Calculated properties

With DFT (r2SCAN), we obtain for La2ScAlO6 in P4/mmm a harmonic mean of the directional hole effective masses of 0.767 m0.
With LAK, we obtain for monoclinic ordered In0.5Ga0.25Al0.25N in Cm, No. 8 a harmonic mean of the directional hole effective masses of 0.388 m0.
With PBEsol+D3(BJ), we obtain for a sheet of InTe (on the lattice of InSe) a harmonic mean of the directional hole effective masses of 0.192 m0.
With DFT (PBE), we obtain for rhombohedral ordered Mg0.2Zn0.8O in R3m, No. 160 a harmonic mean of the directional hole effective masses of 0.570 m0.
Calculations on tetragonal ordered NaTa0.5Nb0.5O3 in P4/mmm, No. 123 with DFT (PBEsol) (remark: doubtful) yield a harmonic mean of the directional hole effective masses of 1.652 m0.
Calculations on trigonal PtRb2C2 in P-3m1, No. 164 (constrained to the Cs2PtC2 lattice) with DFT (PBE) (remark: doubtful) yield a harmonic mean of the directional hole effective masses of 0.464 m0.
With PBE+D3(BJ), we obtain for chalcostibite CuSbS2 in Pnma (+1.6% biaxial strain in the (001) plane) a harmonic mean of the directional hole effective masses of 2.342 m0.
Calculations on Mg3ZnSn2O8 in R-3m (-0.8% uniaxial strain along [0001]) with DFT (PBEsol) (remark: doubtful) yield a harmonic mean of the directional hole effective masses of 1.874 m0.
With DFT (r2SCAN), we obtain for cubic K2TeCl6 a harmonic mean of the directional hole effective masses of 1.828 m0.
Calculations on trigonal ThCu2N2 in P-3, No. 147 (P = 6 GPa) with DFT (r2SCAN) (remark: doubtful) yield a harmonic mean of the directional hole effective masses of 1.176 m0.
Calculations on tetragonal ZnGeO2 in P4/nmm, No. 129 with DFT (LDA) yield a harmonic mean of the directional hole effective masses of 0.923 m0.
Calculations on orthorhombic Hf2FeKO6 in Amm2, No. 38 with DFT (r2SCAN) (remark: not the ground state) yield a harmonic mean of the directional hole effective masses of 1.833 m0 and a highest spin moment of any atom of 3.683 μB.
With DFT (PBE), we obtain for rhombohedral Sc5InN6 in R32, No. 155 a harmonic mean of the directional hole effective masses of 0.562 m0, a shear modulus (VRH average) of 64.68 GPa, a VRH Young's modulus of 170.4 GPa, a ν (Hill average) of 0.317 and a polycrystalline P-wave velocity of 7.550 km/s.
Calculations on orthorhombic Sr2OCl2 in Cmmm, No. 65 (constrained to the Sr2OBr2 lattice) with DFT (PBE) yield a harmonic mean of the directional hole effective masses of 2.390 m0.
With DFT (PBEsol), we obtain for orthorhombic ordered In0.5Al0.5P0.5As0.5 in Pmm2, No. 25 a harmonic mean of the directional hole effective masses of 0.177 m0.
Calculations on cubic BAs in F-43m, No. 216 (constrained to the BP lattice) with DFT (PBEsol) yield a harmonic mean of the directional hole effective masses of 0.229 m0.
With DFT (PBE), we obtain for trigonal GaScYN3 in P3m1, No. 156 (constrained to the YScInN3 lattice) a harmonic mean of the directional hole effective masses of 0.598 m0.
Calculations on trigonal ZnCd2SeTe2 in P3m1, No. 156 (ε_biax = -0.75% in the (0001) plane) with DFT (PBEsol) yield a harmonic mean of the directional hole effective masses of 0.138 m0, a strain energy Es of 1.040 meV per atom and an average of the two in-plane principal stresses (tension taken as positive) of -0.634 GPa.
Calculations on rhombohedral BiLiO3 in R-3, No. 148 with DFT (r2SCAN) yield a harmonic mean of the directional hole effective masses of 2.808 m0.
With DFT (PBE), we obtain for rhombohedral Sn3ZrS8 in R-3m, No. 166 (ε_biax = -0.75% in the (0001) plane) a harmonic mean of the directional hole effective masses of 0.934 m0, a strain energy Es of 0.747 meV per atom and an average of the two in-plane principal stresses (tension taken as positive) of -0.660 GPa.
Calculations on a two-dimensional crystal of ordered SnS0.5Se0.5 with PW91 yield a harmonic mean of the directional hole effective masses of 0.338 m0.
With DFT (r2SCAN), we obtain for rutile-type CaBr2 a harmonic mean of the directional hole effective masses of 1.677 m0 and a melting temperature of 908.7 K. In experiments on CaBr2 (P42/mnm), the melting point is 1015 K (CRC Handbook value).
With mBJ, we obtain for monoclinic ordered Si0.5Ge2.5N4 in Pm, No. 6 (uniaxial [001] strain of -0.75%) (remark: doubtful) a harmonic mean of the directional hole effective masses of 7.518 m0.
With DFT (PBEsol), we obtain for orthorhombic ordered TlCl0.5I0.5 in Amm2, No. 38 (uniaxial [100] strain of -3%) a harmonic mean of the directional hole effective masses of 0.334 m0, a strain energy Es of 1.177 meV per atom and a uniaxial stress (tension positive) of -0.366 GPa.
With SCAN, we obtain for hexagonal AlBNAs in P-6m2, No. 187 (ε_biax = +0.5% in the (0001) plane) (remark: doubtful) a harmonic mean of the directional hole effective masses of 0.967 m0.
Calculations on In3AlO6 in R-3 (R3 order with 12% unlike pairs) with RPBE (remark: doubtful) yield a harmonic mean of the directional hole effective masses of 1.480 m0.
With DFT (r2SCAN), we obtain for monoclinic ordered GaP0.2As0.8 in Cm, No. 8 a harmonic mean of the directional hole effective masses of 0.142 m0.
Calculations on a two-dimensional crystal of Bi3SbTe6 (biaxial in-plane strain ε = -3%) with PBE+D3(BJ) yield a harmonic mean of the directional hole effective masses of 0.258 m0, a strain energy Es of 15.67 meV per atom and a mean in-plane 2D stress (positive = tensile) of -2.697 N/m.
With DFT (PBE), we obtain for tetragonal In2Te5 in I4/m, No. 87 a harmonic mean of the directional hole effective masses of 0.300 m0.
With DFT (PBEsol), we obtain for Al8P7As in R3 (on the lattice of Ga8P7As) a harmonic mean of the directional hole effective masses of 0.301 m0.
Calculations on monoclinic ordered Sn0.2Si0.8C in Cm, No. 8 (uniaxial [010] strain of +1%) with DFT (PBEsol) yield a harmonic mean of the directional hole effective masses of 0.642 m0, a strain energy Es of 1.314 meV per atom and a uniaxial stress (tension positive) of 3.768 GPa.
Calculations on TiMnO4 in Cmmm with LAK (remark: doubtful) yield a harmonic mean of the directional hole effective masses of 2.407 m0.